First-principles data

In2KCSb (P4mm, tetragonal), -1.5% (001) biaxial strain
functional: GGA-PBE
average volume per atom: 29.0 Å³ per atom

cubic K2SiF6 (Fm-3m), -0.8% uniaxial strain along [001]
functional: PET-OMat-S (machine-learned potential)
average volume per atom: 15.6 Å³ per atom
expt.: unstrained K2SiF6 (Fm-3m): volume = 14.99 Å³/atom (diffraction)

Al4B4N5As3 (P3m1, trigonal)
functional: WC
electronic density of states near the Fermi level (within about 0.4 eV): 0.116 states/eV per atom

Sn3Pb3Ca2 (P-4m2, tetragonal), -1.5% (001) biaxial strain
functional: GGA-PBEsol
average volume per atom: 27.0 Å³ per atom

AlCu2Ti3 (Pmmn, orthorhombic), +1.6% axial strain in the [010] direction
functional: EAM (force field)
remark: doubtful: it relaxed to a cell whose proportions differ from the given one's by over 8%
strain-induced change in total energy: 0.363 meV per atom
uniaxial stress (tension positive): 0.433 GPa

hexagonal ZnSe, +1% (0001) biaxial strain
functional: Stillinger-Weber (force field)
average volume per atom: 23.0 Å³ per atom
expt.: unstrained ZnSe (P63mc): volume = 22.39 Å³/atom (diffraction)

ordered Ga0.5Al0.5P (F-43m, cubic)
functional: DFT-LDA
remark: doubtful: it includes the strain energy of another functional's geometry
E − E(R3m ordering): 0.008 meV per atom

SnGe2Sb2Te6 (R3m)
functional: rSCAN
remark: doubtful: it includes the strain energy of another functional's geometry
E_f: -0.09 eV/atom

Pd2PtFe9 (P4/mmm, tetragonal), biaxially strained by +1% in the (001) plane, cell otherwise fixed
functional: GGA-PBEsol
average nearest-neighbor distance: 2.614 Å
shortest Fe–neighbor distance in the first coordination shell: 2.611 Å
d_max from Fe to its first coordination shell: 2.631 Å

Au5Sb (R32, rhombohedral)
functional: GGA-PBE
lattice parameter a: 5.337 Å
ρ: 15.94 g/cm^3
average nearest-neighbor distance: 2.911 Å

ordered W0.5Mo0.5O3 (Pmm2, orthorhombic)
functional: GGA-PBE
lattice parameter a: 3.791 Å
b-axis lattice constant: 7.535 Å
c: 4.040 Å
ρ: 5.408 g/cm^3
average nearest-neighbor distance: 1.825 Å

AlAg (P-6m2, hexagonal), +2.4% axial strain in the [0001] direction
functional: GGA-PBE
remark: doubtful
electronic density of states near the Fermi level (within about 0.2 eV): 0.270 states/eV per atom
strain-induced change in total energy: 4.000 meV per atom

Ga2AlAs3 (P3m1)
functional: GGA-PBE
G_Hill: 40.48 GPa
isotropic Young's modulus in the Voigt–Reuss–Hill (VRH) scheme: 100.1 GPa
elastic stiffness c11: 124.4 GPa
elastic stiffness c12: 36.86 GPa
elastic stiffness c13: 28.92 GPa

cubic GaSb, biaxially strained by +1.5% in the (110) plane, cell otherwise fixed
functional: GGA-PBE
average nearest-neighbor distance: 2.712 Å
shortest Ga–neighbor distance in the first coordination shell: 2.712 Å
d_max from Ga to its first coordination shell: 2.724 Å

Cr3VC4 (Pmmm, orthorhombic)
functional: GGA-PBE
magnetization M: 0.39 μB per atom

HfZr3O8 (P-4m2), +2.4% uniaxial strain along [110], other dimensions held
functional: GLLB-SC
average electron effective mass: 1.06 m₀